Simulation summary

crystal & symmetry & case & method & remark & result & experimental value \\
\hline
La2Cu2GeSn & P-6m2 & (11-20) surface, 8.8 Å film & HSE06 & doubtful: it includes the strain energy of another functional's geometry & surface energy 1.19 J/m² & - \\
rhombohedral Pb2CdSnSe4(11-20) slab & R3m & 10.5 Å film & r2SCAN & - & surface energy 0.32 J/m² & - \\
tetragonal Sc3GeN & P4/mbm & - & r2SCAN & - & volume 16.5 Å³ per atom & - \\
ilmenite-type CaSnO3 & - & Lu_Ca, 12.5% Lu & HSE06 & - & theoretical widest gap near the Fermi level 4.425 eV; theoretical gap between filled and empty levels 0.000 eV & undoped CaSnO3 (R-3): band gap = 4.4 eV (powder, optical absorption) \\
tetragonal LaTi2Rh2(100) slab & I4/mmm & 4.3 Å film & AM05 & doubtful & density of states within about 0.2 eV of the Fermi level 1.437 states/eV per atom & - \\
cubic Au3Cu & Pm-3m & W_Au, 1 in 24 & r2SCAN & - & lattice constant a 4.008 Å; mean distance from the doped site to its 12 nearest neighbours 2.780 Å; change in volume per atom -0.270 % & - \\
trigonal Ti2SiMoC4 & P3m1 & neutral Ti_Mo (site 2 of 2), 48-atom cell, from the pure elements & LDA & doubtful: it includes the strain energy of another functional's geometry & formation energy -1.41 eV & - \\
monoclinic Ga2Al2PAs3 & Cm & O_As (site 4 of 4), 1 in 12 & MVS & - & net spin moment of the cell 1.006 μB; largest spin moment on one atom 0.225 μB & - \\